First-principles data

orthorhombic Sn₂ZrHf₅Ge (Amm2), +2.4% [010] uniaxial strain by PBEsol → cell volume per atom 20.9 Å^3/atom
monoclinic BiHfBa₂O₆ (C2/m) by PBEsol → theoretical density 8.133 g/cm3, average nearest-neighbor distance 2.217 angstrom, a 10.42 angstrom, b-axis length 6.017 angstrom, lattice parameter c 6.060 angstrom, angle between the a and c axes of the conventional cell 125.4 °
tetragonal SnCs₂BrI₃ (I4mm) by HSE06 → a 6.223 angstrom, lattice parameter c 18.84 angstrom, theoretical density 3.846 g/cm3, average nearest-neighbor distance 3.230 angstrom
tetragonal Li₃Pt₁₂Co (P4/mmm) by PBEsol+DMFT → largest paramagnetic-state d-shell local moment at long times 1.636 μB, instantaneous d-shell moment (maximum over sites) 1.916 μB, effective mass enhancement 1.891
trigonal PtNi₂Cd₆ (P3̄m1) by PBEsol+DMFT → largest paramagnetic-state d-shell local moment at long times 0.094 μB, instantaneous d-shell moment (maximum over sites) 0.885 μB, effective mass enhancement 1.262
ScIrCoGe (F-43m), on the lattice of ScIrCoSn by PET-OMat-S (machine-learned potential) → bulk modulus B 120 GPa
Ba3SiS (Imma) by HSE06 → calculated smallest direct gap 0.855 eV, harmonic mean of the directional hole effective masses 0.725 m₀
wurtzite CdTe (P63mc), +0.8% biaxial strain in the (10-10) plane by B3LYP → calculated E_g 1.59 eV; vs expt.: CdTe (wurtzite, P63mc): band gap 1.53 eV (nanostructure, micro-photoluminescence)
orthorhombic TiSiGe (Amm2), +1.5% biaxial strain parallel to (010) by HSE06 → cell volume per atom 15.3 Å^3/atom
monoclinic Ta₂MgO₆ (C2/m) by PBEsol (remark: without LO-TO splitting) → highest Γ-point phonon frequency 853 cm-1
Ti2TaAl (P4/mmm) by rSCAN → formation enthalpy -0.23 eV atom⁻¹
rhombohedral C₁₂H₁₂CrO₆ (R3), at 1.5 GPa by RS-DDH → calculated E_g 5.75 eV
monoclinic NpNa₅O₆ (C2/m), +2.25% biaxial strain parallel to (100) by HSE06 → calculated E_g 3.28 eV
PtCo2PdNi4 (P-4m2) by LDA → calculated E_g 0.00 eV
orthorhombic ordered Mg₀.₄Cd₀.₄Zn₀.₂S (Imm2) by vdW-DF-cx → cell volume per atom 22.9 Å^3/atom
tetragonal RuCrV₆ (P4/mmm) by PBEsol → calculated E_g 0.00 eV